Simulation summary

1. scandium diboride (ScB$_{2}$) [Cmcm]: r2SCAN meta-GGA cell volume per atom 11.9 Å³/atom; vs experiment: ScB2 (P6/mmm): volume 10.08 Å³/atom (diffraction)